Calculated properties

At the DFT (PBEsol) level, gaspéite (NiCO$_3$) (remark: not the ground state) shows a cell volume per atom of 9 A^3/atom. Measurements on NiCO3 (R-3c) find a volume of 9.05 Å³/atom (diffraction).
At the DFT (PBEsol) level, AlGa$_3$P$_3$As (R3m, #160) (biaxial ε$_∥$ = +1%, (0001) plane) shows a cell volume per atom of 21 A^3/atom.
According to optB88-vdW, ReMoS$_3$Se (P3m1, #156) ((0001) biaxial strain, ε$_∥$ = -3%, ε$_⊥$ = 0) has a calculated band gap E$_g$ of 0.0 eV.
According to MACE-MPA-0 (machine-learned potential), LiLaNb2O7 (I-4m2) has a cell volume per atom of 14 A^3/atom.
According to DFT (PBEsol), SrPbTi2O6 (I-42m) (+4.5% biaxial strain in the (001) plane) has an energy difference ΔE with respect to the unstrained lattice of 43.96 meV/atom and an average in-plane normal stress (+ tensile, − compressive) of 12.72 GPa.
At the DFT (PBE) level, lanthanum titanium iron silicide (LaTiFe$_4$Si$_4$) (C2/m, #12) (uniaxial strain ε = -1.5% along [010]) shows a distance from silicon to the furthest atom in its first coordination sphere of 2.468 Å and a ⟨ε$_⊥$⟩ of 0.501 %.
According to DFT (PBEsol), B-alpha SnCsI$_3$ (remark: doubtful: the gap is so narrow that the bands may be crossed or inverted) has a calculated band gap E$_g$ of 0.1 eV.
According to DFT (PBEsol), magnesium tin oxide (Mg$_3$Sn$_2$O$_7$) (Cmc2$_1$, #36) has a mass per unit volume of 5.266 g/cm3, a ⟨d$_{NN}$⟩ of 2.021 Å, a cell length a of 18.42 Å, a b lattice parameter of 5.326 Å, a c lattice constant of 5.431 Å and an average Sn-site bond length (6 nearest neighbors) of 2.075 Å.
According to DFT (PBEsol), indium gallium oxide (InGaO$_3$) (R32, #155) has a m$_e$* of 0.18 m₀.
According to r2SCAN meta-GGA, HfTa2NbO8 (Imm2) (+1.6% biaxial strain in the (100) plane, other dimensions held) has a mean density of states in a window of roughly ±0.4 eV centred on E$_F$ of 0.299 states/eV per atom, an energy difference ΔE with respect to the unstrained lattice of 10.94 meV/atom and an average in-plane normal stress (+ tensile, − compressive) of 9.137 GPa.
At the SCAN level, hexagonal diamond Si (P6$_3$/mmc, #194) (remark: without LO-TO splitting) shows an ω$_{max}$(Γ) of 525 cm-1. Experimentally, it has a highest zone-centre phonon of 516 cm⁻¹ (4-layer polytype, powder, Raman at room temperature).
At the HSE06 hybrid DFT level, tantalum niobium nitride (TaNb$_3$N$_4$) (C2, #5) shows a calculated lowest direct band-gap energy E$_{dir}$ of 1.195 eV.
At the MACE-MPA-0 (machine-learned potential) level, yttrium aluminum nitride (Y$_3$AlN$_4$) (C2/m, #12) shows an E$_f$ of -1.4 eV/atom.
At the DFT (PBEsol) level, Na$_6$Cl$_5$I (Cmmm, #65) ((001) biaxial strain, ε$_∥$ = +1.5%, ε$_⊥$ = 0) shows a ⟨d$_{NN}$⟩ of 2.826 Å, a distance from iodine to the closest atom in its first coordination shell of 2.892 Å and a distance from iodine to the furthest atom in its first coordination sphere of 3.104 Å.
According to DFT (PBE), MoNbTi2O8 (C2/m) (-1% biaxial strain in the (010) plane) has a magnetization M of 0.2 μ_B/atom.
According to SevenNet-l3i5 (machine-learned potential), PbGeCSi (R3m, #160) (8 GPa) has a cell volume per atom of 17 A^3/atom.